Simulation summary

PET-MAD-S 1.6 (machine-learned potential) gives HfPtS<sub>2</sub>Te<sub>2</sub> (#8) a shear modulus (Hill average) of 17.79 GPa and a Young's modulus (Hill average) of 45.86 GPa.
MACE-MPA-0+D3(BJ) (machine-learned potential) predicts that SnGe<sub>4</sub>SiN<sub>8</sub> (#6) has a shear modulus (Hill average) of 57.82 GPa and a Young's modulus (Hill average) of 155.7 GPa.
MACE-MPA-0+D3(BJ) (machine-learned potential) gives ZnO (#136) a shear modulus (Hill average) of 25.23 GPa, a Young's modulus (Hill average) of 70.63 GPa and an energy relative to the zinc blende structure of 36.38 meV/atom. When ZnO (hexagonal, P63mc) is measured, the Young's modulus is 122 GPa (293 K, polycrystal average from single-crystal data). When ZnO (wurtzite, P63mc) is measured, the shear modulus is 44 GPa (ceramic).
LDA predicts that rock-salt SrO (#225) has a shear modulus (Hill average) of 63.68 GPa, a Young's modulus (Hill average) of 158.6 GPa, an elastic constant C11 of 207.5 GPa, an elastic constant C12 of 51.75 GPa and an elastic constant C44 of 55.66 GPa. When it is measured, the shear modulus is 60.7 GPa (240 K, Hill average of single-crystal elastic constants), the Young's modulus is 146.9 GPa (240 K, Hill average of single-crystal elastic constants), the C11 is 173 GPa (NaCl type, single crystal, 298 K, adiabatic), the C12 is 43.5 GPa (cubic, single crystal, 300 K) and the C44 is 56 GPa (single crystal, single-crystal ultrasonics).